First-principles data

cubic NaTaO3 (space group Pm-3m) (+1.5% uniaxial strain along [001]) was studied in GGA-PBE (remark: without LO-TO splitting), where its highest zone-center phonon equals 565 cm⁻¹.
WMoO6 (space group P4cc) (-2.25% biaxial strain in the (001) plane, other dimensions held) was studied in LDA (remark: doubtful), where its electron effective mass equals 0.24 electron masses.
In experiments on BeAu (P213), the volume is 12.71 Å³/atom (diffraction). BeAu (space group Pm-3m) was studied in PET-OMat-S (machine-learned potential), where its volume equals 13.0 Å³ per atom.
Within PET-OMAD-S (machine-learned potential), Si2CGe (space group Cm) (+2.4% shear strain between [010] and [001]) is found to have an energy relative to the unstrained cell of 2.343 meV/atom and a shear stress of 2.073 GPa.
Experimentally, NaYO2 (C2/c) has a volume of 13.62 Å³/atom (diffraction). NaYO2 (space group R-3m) was studied in GGA-PBEsol, where its volume equals 13.6 Å³ per atom.
Within rigid-ion Morse (force field), ZnAl₂O₄ spinel (space group Fd-3m) ((001) in-plane biaxial strain of -2.4%) is found to have an energy relative to the unstrained cell of 8.276 meV/atom and a mean in-plane stress, positive in tension of -6.123 GPa.
In2YAlN4 (space group Ama2) was studied in HSEsol (remark: doubtful: it includes the strain energy of another functional's geometry), where its energy relative to the I-4 order equals 15.11 meV/atom.
In the lab, Si (Fd-3m) shows a smallest direct gap of 3.4 eV (300 K). Within LDA, diamond cubic Si is found to have a calculated smallest direct gap of 2.536 eV.
WSe₃ (space group P4/ncc) ((001) in-plane biaxial strain of -1.5%) was studied in PET-MAD-S 1.6+D3(BJ) (machine-learned potential) (remark: doubtful: it relaxed to a cell whose proportions differ from the given one's by over 8%), where its energy relative to the unstrained cell equals 5.606 meV/atom and its mean in-plane stress, positive in tension equals -2.166 GPa.
rhombohedral perovskite LaCoO₃ was studied in AM05 (remark: doubtful), where its density of states within about 0.2 eV of the Fermi level equals 0.681 states/eV per atom.
Within GFN1-xTB (tight binding), BC8 Ge is found to have a density of states within about 0.2 eV of the Fermi level of 0.176 states/eV per atom and an energy relative to the P63/mmc structure of 134.5 meV/atom.
Within GGA-PBEsol, NaMoO₂ (space group R-3m) ((0001) in-plane biaxial strain of +1.2%) is found to have a volume of 10.4 Å³ per atom.
Experiment gives CaCl2 (Pnnm) a refractive index of 1.52 (at 589 nm, 298 K). Within GGA-PBEsol, orthorhombic CaCl2 (space group Pnnm) is found to have a lowest optical phonon at the zone centre (negative if imaginary) of 44.15 cm⁻¹, a mean electronic relative permittivity of 2.886 and a long-wavelength refractive index (mean over directions) of 1.699.
6H-SiC (space group P6₃mc) (initial structure: P63mc, variant 1) was studied in PET-MAD-S 1.6 (machine-learned potential), where its energy relative to the Imm2 structure equals -676.6 meV/atom.
Within HSE, TiSi2O6 (space group C2) is found to have a calculated smallest direct gap of 5.969 eV.
Mg2CdO3 (space group C2/m) (-0.75% biaxial strain in the (100) plane) was studied in LDA, where its volume equals 10.3 Å³ per atom.
CaHgF4 (space group Cmmm) was studied in GGA-PBEsol, where its volume equals 16.3 Å³ per atom.
HfNb₂CN₂ (space group I4mm) was studied in GGA-PBE, where its density equals 9.870 g/cm³, its mean distance to the nearest neighbour equals 2.201 Å, its lattice constant a equals 3.158 Å, its lattice constant c equals 13.64 Å and its mean distance from the Hf site to its 6 nearest neighbours equals 2.234 Å.
Within GGA-PBE, ordered AgCl₀.₆I₀.₄ (space group Immm) ((001) in-plane biaxial strain of +1%) (remark: doubtful) is found to have a hole mass (harmonic mean over directions) of 0.596 m_e.
Within Tersoff (force field), GeSi₂ (space group I-4m2) ([001] axis strained by +2%, remaining dimensions unchanged) (remark: without LO-TO splitting) is found to have a highest zone-center phonon of 500 cm⁻¹.
Within MACE-MPA-0 (machine-learned potential), TmLi₂In (space group Fm-3m) is found to have a volume of 19.7 Å³ per atom.
Measurements on TaGa3 (I4/mmm) find a volume of 16.05 Å³/atom (diffraction). Within GGA-PBE, TaGa₃ (space group I4/mmm) is found to have a volume of 16.2 Å³ per atom.
Ca₂FeNi₃O₈ (space group Pc) was studied in r²SCAN, where its magnetic moment equals 0.57 μB per atom.
B11 ZrAg (space group P4/nmm) was studied in GGA-PBE (remark: without LO-TO splitting), where its highest zone-center phonon equals 204 cm⁻¹.
HfZrSnO₆ (space group P3m1) (under 5 GPa pressure) was studied in GGA-PBE, where its lattice constant a equals 3.554 Å, its lattice constant c equals 8.988 Å, its density equals 8.183 g/cm³, its mean distance to the nearest neighbour equals 2.187 Å, its shortest distance from O to its first shell of neighbours equals 2.180 Å and its longest distance from O to its first shell of neighbours equals 2.566 Å.
SiC3 (space group P-4m2) (+4.5% biaxial strain in the (001) plane) was studied in GFN1-xTB (tight binding), where its calculated smallest direct gap equals 2.804 eV.
Ca₂LaRuO₆ (space group R-3) was studied in GGA-PBEsol (remark: not the ground state), where its shear modulus (Hill average) equals 56.21 GPa, its Young's modulus (Hill average) equals 147.0 GPa, its elastic constant C11 equals 235.6 GPa, its elastic constant C12 equals 111.3 GPa, its elastic constant C13 equals 73.80 GPa and its elastic constant C33 equals 180.4 GPa.
Measurements on PbCO3 (Pnma) find a volume of 13.50 Å³/atom (diffraction). PbCO3 (space group R3m) was studied in GGA-PBE, where its volume equals 13.9 Å³ per atom.
Within GGA-PBEsol, SnZn₃Hf₄O₁₂ (space group Im-3) (uniaxial strain ε = +0.8% along [110]) is found to have a calculated smallest direct gap of 3.622 eV.
Within optB88-vdW, LuNi₂Si₂ (space group I4/mmm) is found to have a lowest optical phonon at the zone centre (negative if imaginary) of 68.65 cm⁻¹.
TaWSi4 (space group C2/m) (-3% uniaxial strain along [100]) was studied in GGA-PBE, where its lattice constant a equals 8.396 Å, its lattice constant b equals 3.284 Å, its lattice constant c equals 6.513 Å, its density equals 9.470 g/cm³, its mean distance to the nearest neighbour equals 2.605 Å and its shortest distance from Si to its first shell of neighbours equals 2.601 Å.
ordered Zr₀.₂₅Hf₀.₇₅O₂ (space group P-4m2) (at the lattice parameters of ZrTi₃O₈) was studied in GGA-PBE, where its calculated band gap equals 4.38 eV.